First-principles data

Crystal  Space group  Case  experiment  Theory  Remark  Result
ThCr2Si2-type BaRh2As2  -  -  -  LDA  -  density of states within about 0.2 eV of the Fermi energy 0.611 states/eV per atom
W2MoSi6  C2/m  +1% biaxial strain in the (010) plane  -  r2SCAN  -  density of states within about 0.2 eV of the Fermi energy 0.075 states/eV per atom; strain energy per atom 4.511 meV per atom; mean biaxial stress (tension positive) 5.291 GPa
InGaAl2N4  Pm  +2% biaxial strain in the (001) plane, other dimensions held  -  WC  -  calculated Eg 1.47 eV
In3Ga3As5Sb  Pm  -  -  SevenNet-0 (machine-learned potential)  without LO-TO splitting  highest-frequency Γ mode without LO–TO splitting 212 cm^-1
MgZnO2  P-6m2  -2.25% biaxial strain in the (10-10) plane, other dimensions held  -  SevenNet-l3i5+D3(BJ) (machine-learned potential)  -  strain energy per atom 10.97 meV per atom; mean biaxial stress (tension positive) -7.234 GPa
B1 hafnium(III) nitride  -  at 20 GPa  -  r2SCAN  -  density of states within about 0.2 eV of the Fermi energy 0.276 states/eV per atom; mean Fermi velocity ⟨vF⟩ 11.74 10⁵ m/s
gallium monophosphide  R-3m  +1% biaxial strain in the (11-20) plane  GaP (F-43m): electron mass = 0.25 m_e (n-type, cyclotron mass, B along [100], pulsed-field cyclotron resonance)  PBEsol  doubtful  me* 0.25 m0
YGe2SbTe5  P3m1  -1.5% biaxial strain in the (0001) plane  -  rev-vdW-DF2  -  unit cell dimension a 4.211 Å; c lattice constant 17.42 Å; mass density 6.168 g/cc; mean nearest-neighbor separation 2.963 Å; distance from antimony to the closest atom in its first coordination shell 2.974 Å; d_max from Sb to its first coordination shell 3.261 Å
SnGeSe2  Pmc2_1  -4.5% uniaxial strain along [100]  -  rVV10  -  unit cell dimension a 3.898 Å; cell length b 4.766 Å; c lattice constant 11.53 Å; mass density 5.418 g/cc; mean nearest-neighbor separation 2.650 Å; distance from selenium to the closest atom in its first coordination shell 2.603 Å
seifertite (SiO2)  Pbcn  -  SiO2 (P3221): volume = 12.56 Å³/atom (diffraction)  PBEsol  -  volume 7.7 Å³/atom
Ni2InSb  Pmn2_1  -  -  PBE  -  volume 17.0 Å³/atom
Ta2Si3C5  P3m1  +0.75% uniaxial strain along [0001]  -  PBE  -  unit cell dimension a 3.192 Å; c lattice constant 13.66 Å; mass density 6.970 g/cc; mean nearest-neighbor separation 1.964 Å; distance from tantalum to the closest atom in its first coordination shell 2.040 Å; d_max from Ta to its first coordination shell 2.179 Å